Crystal & Space group & Case & Method & Remark & Result & observed \\
\hline
CrNbZn$_{4}$ & F-43m & - & PET-OMat-S (machine-learned potential) & - & enthalpy of formation 0.03 eV per atom & - \\
Ti$_{2}$NbCo$_{8}$Al & Fmmm & - & r2SCAN & - & longest Nb bond length in the first coordination shell 2.753 angstrom & - \\
Ni$_{2}$CuSn$_{4}$ & R-3m & +1% biaxial strain in the (0001) plane & r2SCAN & - & cell length a 4.221 angstrom; unit-cell parameter c 25.72 angstrom; calculated density 8.230 g/cm^3; mean NN distance 2.580 angstrom; shortest Cu nearest-neighbour distance 2.484 angstrom; longest Cu bond length in the first coordination shell 2.766 angstrom & - \\
SrMoF6 & Fm-3m & - & PBEsol & - & computed band-gap energy 0.00 eV & - \\
NbAu$_{2}$ & P6/mmm & - & vdW-DF3-opt2 & - & density of states N(E) averaged over approximately E$_{F}$ ± 0.2 eV 0.337 states/eV per atom; average band velocity magnitude at E$_{F}$ 5.740 10⁵ m/s & - \\
Mg2HfAl & P4/mmm & - & MACE-MPA-0 (machine-learned potential) & - & G$_{H}$ 48.73 GPa; Hill-averaged Young's modulus 117.7 GPa; single-crystal elastic constant C11 105.5 GPa; single-crystal elastic constant C12 55.47 GPa; single-crystal elastic constant C13 44.42 GPa; single-crystal elastic constant C33 105.4 GPa & - \\
Y$_{3}$Mn$_{2}$In$_{3}$ & P-62m & - & HISS & - & computed band-gap energy 0.00 eV & - \\
KYbO$_{2}$ & R-3m & on the lattice of RbYbO2 & PBEsol & 4f levels left out & computed band-gap energy 3.55 eV & - \\
Cd$_{3}$Zn$_{4}$Te$_{7}$ & Cm & - & PBEsol & - & bulk modulus B 46 GPa & - \\
chalcopyrite zinc tin phosphide & I-42d & +2% biaxial strain in the (110) plane & PBEsol+D3 & - & computed band-gap energy 0.67 eV & ZnSnP2 (chalcopyrite, I-42d): band gap 1.45 eV (300 K, direct, undoped) \\
silver selenide (Ag$_{2}$Se) & Pn-3m & - & WC & - & single-crystal elastic constant C11 43.86 GPa; single-crystal elastic constant C12 44.31 GPa; single-crystal elastic constant C44 -2.08 GPa & - \\
Nb$_{2}$AlC MAX phase & - & - & PBEsol & - & density of states N(E) averaged over approximately E$_{F}$ ± 0.2 eV 0.396 states/eV per atom & - \\
Ru$_{8}$Ag & I4/mmm & on the lattice of Ni8Ag & r2SCAN & - & density of states N(E) averaged over approximately E$_{F}$ ± 0.2 eV 0.648 states/eV per atom & - \\
MgPb$_{3}$S$_{3}$Se & R3m & +4.5% biaxial strain in the (0001) plane & PET-MAD-S 1.6 (machine-learned potential) & - & volume per atom 26.1 Å3/atom & - \\
chalcopyrite cadmium tin arsenide & I-42d & +0.75% biaxial strain in the (110) plane & PBEsol & - & strain-induced change in total energy 0.876 meV/atom; average in-plane stress (tensile positive) 0.742 GPa & - \\
Rh4Fe & R-3m & at 4 GPa & TASK & - & computed band-gap energy 0.00 eV & - \\
NbPt$_{4}$Se$_{8}$Te$_{2}$ & P3m1 & +2.4% biaxial strain in the (0001) plane & r2SCAN+D3(BJ) & - & volume per atom 22.5 Å3/atom & - \\
Li$_{3}$AgLu$_{4}$S$_{8}$ & P-3m1 & - & r2SCAN & - & hole eff. mass (directional harmonic avg.) 0.460 m₀; median optical excitation energy 6.343 eV & - \\
MgSiN2 & P-6m2 & - & rev-vdW-DF2 & - & density of states N(E) averaged over approximately E$_{F}$ ± 0.2 eV 0.669 states/eV per atom; average band velocity magnitude at E$_{F}$ 1.957 10⁵ m/s & - \\
InGaS3 & P61 & - & r2SCAN & - & computed E$_{g}$^dir 2.654 eV & band gap 2.73 eV (imaging spectroscopic ellipsometry) \\
cesium auride (CsAu) & Pm-3m & at 4 GPa & PBE0@PBE & - & computed E$_{g}$^dir 1.535 eV & - \\
ordered In$_{0.5}$Ga$_{0.5}$P$_{0.5}$Sb$_{0.5}$ & P3m1 & - & SevenNet-l3i5 (machine-learned potential) & - & volume per atom 28.1 Å3/atom & - \\
Ru$_{4}$CoPtAl$_{6}$ & P4/mmm & -0.5% biaxial strain in the (001) plane & r2SCAN & - & volume per atom 13.0 Å3/atom & - \\
SrMoPO$_{2}$ & P4/mmm & at 16 GPa & MS-B86bl & - & volume per atom 14.5 Å3/atom & - \\
SrAgAs & P-6m2 & - & HSE06 & - & enthalpy of formation -0.84 eV per atom & - \\
BaSr$_{4}$Sc & Amm2 & - & r2SCAN & - & enthalpy of formation 0.24 eV per atom & - \\
SrBrCl & Cmmm & - & PBEsol & - & hole eff. mass (directional harmonic avg.) 2.532 m₀ & - \\
Ca2Co2CuO5 & Amm2 & -1% biaxial strain in the (001) plane & PET-OMat-S (machine-learned potential) & - & volume per atom 12.2 Å3/atom & - \\
ZnMg$_{2}$S$_{3}$ & P3m1 & - & vdW-DF & - & enthalpy of formation -1.52 eV per atom & - \\
ordered Cd$_{0.8}$Zn$_{0.2}$S$_{0.8}$Se$_{0.2}$ & R3m & - & SevenNet-0 (machine-learned potential) & - & G$_{H}$ 13.94 GPa; Hill-averaged Young's modulus 38.43 GPa; single-crystal elastic constant C11 76.31 GPa; single-crystal elastic constant C12 42.65 GPa; single-crystal elastic constant C13 37.59 GPa; single-crystal elastic constant C33 84.43 GPa & - \\
Na$_{2}$YBiTe$_{4}$ & P2/m & - & MACE-MPA-0 (machine-learned potential) & - & volume per atom 33.0 Å3/atom & - \\
CsHgScCl$_{6}$ & P312 & - & PET-OMat-S (machine-learned potential) & without LO-TO splitting & highest Γ-point phonon frequency 282 cm^-1 & - \\